Computed values

* CuZr intermetallic (Cm), (001) in-plane biaxial strain of -0.75%: GGA-PBE unit cell dimension a 6.477 Å, lattice constant b 8.224 Å, cell length c 5.480 Å, calculated density 7.339 g/cm³, mean nearest-neighbor separation 2.654 Å, shortest Zr–neighbor distance in the first coordination shell 2.730 Å [experiment: unstrained CuZr (amorphous, metallic glass): density 7.33 g/cm³]
* PdNi3In2 (P-6m2), -1% biaxial strain in the (0001) plane: GGA-PBE DOS near E_F (about ±0.2 eV) 0.827 states/eV per atom
* RhCo₃Si₄ (rhodium cobalt silicide) (R3), (0001) in-plane biaxial strain of +0.8%: GGA-PBE strain energy E_s 1.589 meV per atom, mean biaxial stress (tension positive) 2.902 GPa
* BeSc₂P₂S (P-6m2): r2SCAN meta-GGA (remark: doubtful: the cell is unstable against strain in DFT) second-order elastic constant C11 100.1 GPa, second-order elastic constant C12 43.53 GPa, second-order elastic constant C13 47.00 GPa, second-order elastic constant C33 197.2 GPa, second-order elastic constant C44 -34.23 GPa
* half-Heusler ScNiBi (F-43m): CHGNet 0.3.0 (machine-learned potential) cell volume per atom 20.5 A^3/atom
* CaV₂O₆ (calcium vanadium oxide) (C2/m), at p = 6 GPa: HSEsol theoretical band gap 3.80 eV
* NaPbSi (sodium lead silicide) (P6₃/mmc), using the InPbSi cell parameters: GGA-PBEsol (remark: doubtful) DOS near E_F (about ±0.2 eV) 0.457 states/eV per atom
* Hf₅ZrN₆ (hafnium zirconium nitride) (C2/m): GGA-PBEsol DOS near E_F (about ±0.4 eV) 0.296 states/eV per atom
* CuAu-ordered InGaP2 (P-4m2), +3% biaxial strain in the (001) plane: GGA-PBE unit cell dimension a 4.162 Å, cell length c 5.600 Å, calculated density 4.220 g/cm³, mean nearest-neighbor separation 2.478 Å, shortest Ga–neighbor distance in the first coordination shell 2.446 Å, maximum first-shell bond length around gallium 2.446 Å
* NiPb₃P₄ (nickel lead phosphide) (I-42m), (100) in-plane biaxial strain of -2%: GGA-PBE cell length c 11.67 Å, calculated density 6.493 g/cm³, mean nearest-neighbor separation 2.376 Å, shortest Pb–neighbor distance in the first coordination shell 2.693 Å, maximum first-shell bond length around lead 2.728 Å, lattice strain perpendicular to the (100) planes 2.422 %
* Lu₄Ti₃O₁₂ (lutetium titanium oxide) (R-3): GGA-PBEsol hole conductivity effective mass (directional harmonic mean) 0.874 m_e
* K₂BrI (P4/mmm): PET-OMAD-S (machine-learned potential) cell volume per atom 39.3 A^3/atom
* cubic ZnIn2S4 (Fd-3m): GGA-PBEsol m_e* 0.12 m_e
* NaGdO₂ (sodium gadolinium oxide) (I4₁/amd), (001) in-plane biaxial strain of +3%: GGA-PBE (remark: without LO-TO splitting) ω_max(Γ) 409 cm⁻¹
* ZnHgSSe (R3m), under uniaxial strain of +2% in the [11-20] direction, other dimensions fixed: GGA-PBEsol mean nearest-neighbor separation 2.416 Å, shortest Zn–neighbor distance in the first coordination shell 2.317 Å, maximum first-shell bond length around zinc 2.498 Å
* AlSb (aluminum antimonide) (F-43m): PET-MAD-S 1.6 (machine-learned potential) Voigt–Reuss–Hill shear modulus 26.40 GPa, Hill-averaged Young's modulus 67.55 GPa, second-order elastic constant C11 74.15 GPa, second-order elastic constant C12 39.43 GPa, second-order elastic constant C44 34.97 GPa, Hill-averaged Poisson ratio 0.279 [experiment: shear modulus 31.9 GPa, Young's modulus 79.4 GPa (zincblende, isotropic polycrystal average), C11 87.69 GPa (single crystal, 298 K), C12 44.27 GPa (single crystal, 300 K), C44 40.76 GPa (zinc blende, 300 K), Poisson's ratio 0.33 (zincblende)]
* PbTeO₃ (P2₁/m), under uniaxial strain of -1% in the [010] direction: GGA-PBEsol theoretical band gap 2.17 eV
* Ba₂Sn₃ intermetallic (Immm): GGA-PBEsol cell volume per atom 34.6 A^3/atom
* Sc₂GeSiO₇ (Cm): PBE0 theoretical band gap 7.30 eV
* MnPt₂Ni₉ intermetallic (P-3m1): SevenNet-l3i5 (machine-learned potential) cell volume per atom 11.8 A^3/atom
* Fe₅Pt₂Ni₃ intermetallic (P2/m), at p = 8 GPa: GGA-PBEsol unit cell dimension a 6.191 Å, lattice constant b 2.559 Å, cell length c 7.551 Å, calculated density 12.19 g/cm³, mean nearest-neighbor separation 2.455 Å, shortest Fe–neighbor distance in the first coordination shell 2.422 Å
* Ta₄MnS₈ (tantalum manganese sulfide) (P6₃/mmc), (0001) in-plane biaxial strain of +2.4%: GGA-PBE cell volume per atom 19.3 A^3/atom
* Ge₃Ga₂Se₆ (R3m): rev-vdW-DF2 cell volume per atom 22.7 A^3/atom
* LaCrNi₂Tl₆ intermetallic (Pmmn): GGA-PBE unit cell dimension a 4.563 Å, lattice constant b 7.875 Å, cell length c 12.92 Å
* Ta₃WN₄ (tantalum tungsten nitride) (Imm2), (010) in-plane biaxial strain of +2%: r2SCAN meta-GGA DOS near E_F (about ±0.2 eV) 0.264 states/eV per atom, strain energy E_s 19.69 meV per atom, mean biaxial stress (tension positive) 14.48 GPa
* monoclinic NiTi, (010) in-plane biaxial strain of -1.5%: MEAM (force field) (remark: doubtful: it relaxed to a cell whose proportions differ from the given one's by over 8%; without LO-TO splitting) ω_max(Γ) 307 cm⁻¹
* Ag₂InSb (silver indium antimonide) (P4/mmm): PET-OMat-S (machine-learned potential) second-order elastic constant C44 4.13 GPa, Hill-averaged Poisson ratio 0.444, longitudinal sound velocity v_l (polycrystalline) 2.822 km/s, S-wave velocity of the polycrystalline material 0.899 km/s, elastic-constant Debye temperature T_D 108.5 K
* NbW2MoSe8 (Pmm2), -1.5% uniaxial strain along [001]: PBE+D3(BJ) strain energy E_s 2.537 meV per atom, uniaxial normal stress (compression negative) -2.710 GPa
* MgZnO2 (P3m1), +4.5% shear strain between [1-100] and [11-20]: rigid-ion Morse (force field) softest optical mode frequency at q = 0 (negative if unstable) 129.7 cm⁻¹
* SiSSe (P3m1): HSE06 hybrid DFT theoretical band gap 1.36 eV
* Ge₂SSe, sheet: r2SCAN meta-GGA IP 4.46 eV
* AgTe₃ (silver telluride) (Im-3m), under uniaxial strain of +0.75% in the [111] direction: GGA-PBE unit cell dimension a 6.150 Å, calculated density 7.007 g/cm³, mean nearest-neighbor separation 3.075 Å, shortest Ag–neighbor distance in the first coordination shell 3.075 Å, maximum first-shell bond length around silver 3.075 Å, average lateral strain -0.281 %